Simulation summary

Mn3CoRu4 (P63/mmc) by DFT-r2SCAN => largest atomic magnetic moment 3.39 μ_B, net magnetization 0.00 T, spin polarization ratio at the Fermi energy (absolute value) 0.00 %, min(E_non-FM) − EFM -195 meV per magnetic atom
LaCo2As3 (P21, #4) by r2SCAN+rVV10 (remark: the magnetic order is undecided) => largest atomic magnetic moment 0.97 μ_B, net magnetization 0.07 T, spin polarization ratio at the Fermi energy (absolute value) 14 %, min(E_non-FM) − EFM 0.0 meV per magnetic atom
NiIrO4 (Cmmm, #65) by r2SCAN+U => largest atomic magnetic moment 1.60 μ_B, net magnetization 0.00 T, spin polarization ratio at the Fermi energy (absolute value) 0.00 %, min(E_non-FM) − EFM -11 meV per magnetic atom
Ba2Fe2O5 (Ama2, #40) by DFT-HSE06 => largest atomic magnetic moment 3.76 μ_B, net magnetization 0.00 T, min(E_non-FM) − EFM -185 meV per magnetic atom; vs lab value: BaFeO2.5 (monoclinic vacancy-ordered perovskite, P21/c): ordered moment = 3.8 μB (for Fe, 300 K, neutron powder diffraction)